PBEsol gives CdGa2Se4 (P-42m) (remark: doubtful) a mean high-frequency relative permittivity of 7.907 and a long-wavelength refractive index n_∞ averaged over polarisation directions of 2.812. Experimentally, CdGa2Se4 (I-4) has an electronic permittivity of 6.2 (along c).

PBEsol predicts that glaserite K3NaS2O8 has a mean high-frequency relative permittivity of 2.371, a long-wavelength refractive index n_∞ averaged over polarisation directions of 1.540 and a birefringence (n_e − n_o) of 0.014. In experiments on it, the refractive index is 1.494 (powder, at 589 nm, in the basal plane, grain immersion) and the size of the birefringence is 0.006 (glaserite).

PBEsol predicts that Ba2H3NO6 (P-62m, no. 189) has a mean high-frequency relative permittivity of 2.979, a long-wavelength refractive index n_∞ averaged over polarisation directions of 1.726 and a birefringence (n_e − n_o) of -0.052. In experiments on it, the size of the birefringence is 0.08 (at 589.6 nm, retardation in a polarizing microscope).

PBE gives Si2GeN4 (P21/m) a mean high-frequency relative permittivity of 4.563 and a long-wavelength refractive index n_∞ averaged over polarisation directions of 2.136.

PBEsol gives RbZnCl3 (P63/mmc, no. 194) a mean high-frequency relative permittivity of 3.078, a long-wavelength refractive index n_∞ averaged over polarisation directions of 1.754 and a birefringence (n_e − n_o) of 0.064.

PBEsol gives Cs2NaAlH6 (Fm-3m) a mean high-frequency relative permittivity of 3.895, a long-wavelength refractive index n_∞ averaged over polarisation directions of 1.974 and a birefringence (n_e − n_o) of 0.000.

r2SCAN predicts that K2O6BrCl (R3m) has a mean high-frequency relative permittivity of 2.532, a long-wavelength refractive index n_∞ averaged over polarisation directions of 1.591 and a birefringence (n_e − n_o) of -0.128.

r2SCAN predicts that NaLiAg2Cl4 (Pmm2, no. 25) has a mean high-frequency relative permittivity of 3.475 and a long-wavelength refractive index n_∞ averaged over polarisation directions of 1.864.